Nb3VO10 [P1]; DFT-r2SCAN; ρ: 5.001 g cm⁻³; average nearest-neighbour interatomic distance: 1.816 Å; lattice parameter a: 4.833 Å; length of lattice vector b: 5.517 Å; unit-cell edge length c: 6.726 Å; average distance from Nb to its 6 nearest neighbors: 2.014 Å
MgCd2HgTe4 [Pm, no. 6]; DFT-r2SCAN; lattice parameter a: 7.974 Å; length of lattice vector b: 4.647 Å; unit-cell edge length c: 7.987 Å
Ba3Pb5 [Cmcm]; DFT-r2SCAN; lattice parameter a: 11.29 Å; length of lattice vector b: 9.233 Å; unit-cell edge length c: 11.47 Å; ρ: 8.044 g cm⁻³; average nearest-neighbour interatomic distance: 3.333 Å; minimum nearest-neighbour distance: 3.166 Å; vs expt.: a = 11.154, b = 9.053, c = 11.38 Å (diffraction, on the paper's own axes), density = 8.39 g/cm³ (Pu3Pd5 type, X-ray diffraction)
CuAu3InSb [R3m, no. 160]; PET-MAD-S 1.6 (machine-learned potential) (remark: doubtful: the cell and its end members may not have kept one structure); mixing enthalpy with respect to F-43m Cu4InSb and F-43m Au4InSb: -21.57 meV/atom
ordered Ta0.5Nb0.5Mo(0 1 0) surface [Cmm2, no. 35], thickness t = 4.6 Å; DFT-r2SCAN; theoretical band gap: 0.00 eV
Hg3TeSe2 [Cmc2_1, no. 36]; PET-OMAD-S (machine-learned potential); volume per atom: 30.7 Å^3/atom
Pd3Cu2Au3 [Amm2]; DFT-r2SCAN; ΔH_f: -0.11 eV/atom
orthorhombic lanthanum scandium oxide [Pnma, no. 62]; DFT-PBEsol; ΔH_f: -3.65 eV/atom
InBiS [C2/m, no. 12], two-dimensional crystal, 3-layer slab; HSE06+D3; theoretical direct gap E_g,dir: 1.426 eV
TiV2WSi8 [P2], neutral V vacancy (10-fold site), 36-atom cell, from the pure elements; DFT-PBEsol; defect formation enthalpy ΔH_f: 3.20 eV
Y5Au4Al [P4/mmm, no. 123]; DFT-r2SCAN; ΔH_f: -0.84 eV/atom
PuO [R-3m, no. 166], neutral missing O atom, 28-site supercell; DFT-PBEsol (remark: doubtful); density of states within about 0.4 eV of the Fermi energy: 1.844 states/eV per atom
Ta2NbIn2S6 [C2, no. 5], neutral missing In atom, 33-site supercell; DFT-HSE06; density of states within about 0.4 eV of the Fermi energy: 0.272 states/eV per atom
GdPt2In(10-10) surface [P6_3/mmc, no. 194], thickness t = 3.9 Å; DFT-HSE06 (remark: doubtful); work function φ: 3.60 eV
CaMnOS [Cmc2_1, no. 36], neutral missing S atom, 32-site supercell; DFT-PBEsol (remark: not the ground state); M_tot per cell: 40 μ_B; maximum local spin moment: 3.912 μ_B
W3MoS4Te4 [Cm, no. 8]; optB88-vdW; ΔH_f: -0.52 eV/atom
Mg9La17Y [I4mm, no. 107]; BEEF-vdW; density of states within about 0.4 eV of the Fermi energy: 1.335 states/eV per atom
PdO2F2 [P-1, no. 2], neutral missing F atom (site 2 of 2), 30-site supercell; r²SCAN+rVV10; M_tot per cell: 1 μ_B; maximum local spin moment: 0.164 μ_B
NbMoSn4 [I4/mcm, no. 140], Al at the Sn position, 6.25% Al-doped; OFR2; density of states within about 0.4 eV of the Fermi energy: 0.606 states/eV per atom
tetragonal germanium(IV) oxide, Co at the Ge position, substitution level 1/8; LDA+U; M_tot per cell: 1 μ_B; maximum local spin moment: 0.779 μ_B
MoWCo4Ni2 [Cmmm, no. 65]; RPA@r²SCAN; mixing enthalpy with respect to I4/mmm WCo2Ni and I4/mmm MoCo2Ni: -4.170 meV/atom
fluorite-type uranium dinitride(1 1 1) surface, thickness t = 15.1 Å; DFT-PBEsol; electron affinity (EA): 4.67 eV
Li2Ba2PSb [P-6m2, no. 187]; SCAN+rVV10 (remark: doubtful: it includes the strain energy of another functional's geometry); ΔH_f: -1.07 eV/atom
PtTa2S6 [C2/m, no. 12]; BEEF-vdW; density of states within about 0.4 eV of the Fermi energy: 0.119 states/eV per atom
Pd3NiSe6 [R3, no. 146]; optB88-vdW; density of states within about 0.4 eV of the Fermi energy: 0.545 states/eV per atom
CaRu2Zn2B [P4/mmm, no. 123], Co at the Ru position, substitution level 1/8; DFT-HSE06; density of states within about 0.4 eV of the Fermi energy: 0.354 states/eV per atom
Be2In4SiGeN8 [Amm2, no. 38]; SevenNet-0 (machine-learned potential); volume per atom: 12.3 Å^3/atom
Ti2ZnAl3 [P6_3/mmc, no. 194], neutral Al antisite on the Zn site, 36-atom supercell, referenced to the pure elements; DFT-PBEsol; defect formation enthalpy ΔH_f: 0.01 eV
IrPd5(11-20) surface [P-6m2, no. 187], thickness t = 8.2 Å; PET-MAD-S 1.6 (machine-learned potential); γ_surf: 1.85 J/m^2
HfSi2 (hafnium disilicide), (0001)-oriented film, thickness ~11 Å, Zr replacing the outermost Hf atoms; DFT-HSE06; work function φ: 3.37 eV
CaSnS2(1 0 1) surface [P4/nmm, no. 129], thickness t = 7.6 Å; HLE17; electron affinity (EA): 4.39 eV
ordered Zr0.5Ti1.5Ge [Fmm2, no. 42]; DFT-r2SCAN; ΔH_f: -0.64 eV/atom